Computed values

1. defect chalcopyrite Al2HgTe4: DFT-PBEsol elastic stiffness coefficient c13 25.02 GPa, elastic stiffness coefficient c33 45.72 GPa, elastic stiffness coefficient c44 25.13 GPa, Poisson's ratio (Hill) 0.260, longitudinal acoustic velocity (polycrystalline average) 3.058 km/s, polycrystalline shear wave velocity 1.742 km/s
2. rhombohedral Al2SeS (R3m, No. 160): rev-vdW-DF2 elastic stiffness coefficient c13 10.06 GPa, elastic stiffness coefficient c33 36.22 GPa, elastic stiffness coefficient c44 9.39 GPa, Poisson's ratio (Hill) 0.246
3. alpha-MoB2 (P6/mmm): DFT-PBEsol elastic stiffness coefficient c13 246.6 GPa, elastic stiffness coefficient c33 410.7 GPa, elastic stiffness coefficient c44 163.3 GPa, Poisson's ratio (Hill) 0.275, longitudinal acoustic velocity (polycrystalline average) 8.519 km/s, polycrystalline shear wave velocity 4.744 km/s
4. hexagonal gallium(III) phosphide: DFT-PBEsol elastic stiffness coefficient c13 35.46 GPa, elastic stiffness coefficient c33 188.5 GPa, elastic stiffness coefficient c44 42.74 GPa, Poisson's ratio (Hill) 0.242, Vickers hardness H_V from an empirical formula 7.937 GPa, longitudinal acoustic velocity (polycrystalline average) 6.090 km/s [lab value: GaP (F-43m): Knoop hardness = 9.5 GPa, longitudinal speed of sound = 6.32 km/s (298 K); GaP (zincblende, F-43m): Poisson's ratio = 0.307]
5. trigonal MoVC (P3m1, No. 156): DFT-r2SCAN elastic stiffness coefficient c13 148.2 GPa, elastic stiffness coefficient c33 478.9 GPa, elastic stiffness coefficient c44 117.9 GPa, polarization-averaged intraband plasma energy 5.241 eV, Drude plasma frequency for light polarized in the basal plane 4.954 eV, free-carrier plasma energy in the c direction 5.772 eV
6. tetragonal ZnMg2O3 (I4/mmm, No. 139): DFT-PBEsol elastic stiffness coefficient c13 112.4 GPa, elastic stiffness coefficient c33 283.2 GPa, elastic stiffness coefficient c44 121.0 GPa, Poisson's ratio (Hill) 0.242, longitudinal acoustic velocity (polycrystalline average) 8.063 km/s, polycrystalline shear wave velocity 4.704 km/s
7. tetragonal GaYN2 (P-4m2, No. 115): PW91 elastic stiffness coefficient c13 104.5 GPa, elastic stiffness coefficient c33 157.1 GPa, elastic stiffness coefficient c44 36.35 GPa, Poisson's ratio (Hill) 0.365, longitudinal acoustic velocity (polycrystalline average) 5.775 km/s, polycrystalline shear wave velocity 2.664 km/s
8. tetragonal Mo2Ti (I4/mmm, No. 139): DFT-r2SCAN elastic stiffness coefficient c13 121.6 GPa, elastic stiffness coefficient c33 337.0 GPa, elastic stiffness coefficient c44 70.36 GPa, polarization-averaged intraband plasma energy 6.144 eV, Drude plasma frequency for light polarized in the basal plane 6.866 eV, free-carrier plasma energy in the c direction 4.356 eV
9. RuRh (P-3m1): DFT-PBEsol elastic stiffness coefficient c13 186.6 GPa, elastic stiffness coefficient c33 599.3 GPa, elastic stiffness coefficient c44 111.9 GPa, Poisson's ratio (Hill) 0.292, longitudinal acoustic velocity (polycrystalline average) 6.447 km/s, polycrystalline shear wave velocity 3.496 km/s
10. trigonal Bi2Mg2Ca (P-3m1, No. 164), pressurized to 4 GPa: DFT-PBEsol elastic stiffness coefficient c13 35.67 GPa, elastic stiffness coefficient c33 81.70 GPa, elastic stiffness coefficient c44 34.27 GPa, Poisson's ratio (Hill) 0.277, longitudinal acoustic velocity (polycrystalline average) 3.853 km/s, polycrystalline shear wave velocity 2.139 km/s
11. tetragonal ZnBeS2 (P-4m2, No. 115): DFT-PBEsol elastic stiffness coefficient c13 67.48 GPa, elastic stiffness coefficient c33 133.6 GPa, elastic stiffness coefficient c44 60.67 GPa, Poisson's ratio (Hill) 0.275, longitudinal acoustic velocity (polycrystalline average) 6.580 km/s, polycrystalline shear wave velocity 3.667 km/s
12. rhombohedral dicalcium nitride (Ca2N) (R-3m, No. 166): DFT-PBEsol elastic stiffness coefficient c13 6.29 GPa, elastic stiffness coefficient c33 56.40 GPa, elastic stiffness coefficient c44 3.52 GPa, Poisson's ratio (Hill) 0.311
13. trigonal MoWGeSi (P3m1, No. 156): DFT-PBEsol elastic stiffness coefficient c13 187.7 GPa, elastic stiffness coefficient c33 390.5 GPa, elastic stiffness coefficient c44 196.5 GPa, polarization-averaged intraband plasma energy 3.596 eV, Drude plasma frequency for light polarized in the basal plane 3.253 eV, free-carrier plasma energy in the c direction 4.199 eV
14. tetragonal AlCuHf2 (P4/mmm, No. 123), lattice fixed to that of Ti2CuAl: DFT-r2SCAN elastic stiffness coefficient c13 178.3 GPa, elastic stiffness coefficient c33 298.8 GPa, elastic stiffness coefficient c44 131.7 GPa, polarization-averaged intraband plasma energy 4.769 eV, Drude plasma frequency for light polarized in the basal plane 5.237 eV, ρ_0λ averaged over transport directions 12.19 10⁻¹⁶ Ω m²
15. tetragonal VZrC2 (P4/mmm, No. 123): DFT-PBEsol elastic stiffness coefficient c13 108.4 GPa, elastic stiffness coefficient c33 578.5 GPa, elastic stiffness coefficient c44 162.7 GPa, polarization-averaged intraband plasma energy 4.594 eV, Drude plasma frequency for light polarized in the basal plane 4.137 eV, free-carrier plasma energy in the c direction 5.392 eV
16. tetragonal Al2IrTi (I-4m2, No. 119): DFT-PBEsol elastic stiffness coefficient c13 142.4 GPa, elastic stiffness coefficient c33 238.4 GPa, elastic stiffness coefficient c44 86.69 GPa, polarization-averaged intraband plasma energy 4.312 eV, Drude plasma frequency for light polarized in the basal plane 3.090 eV, free-carrier plasma energy in the c direction 6.056 eV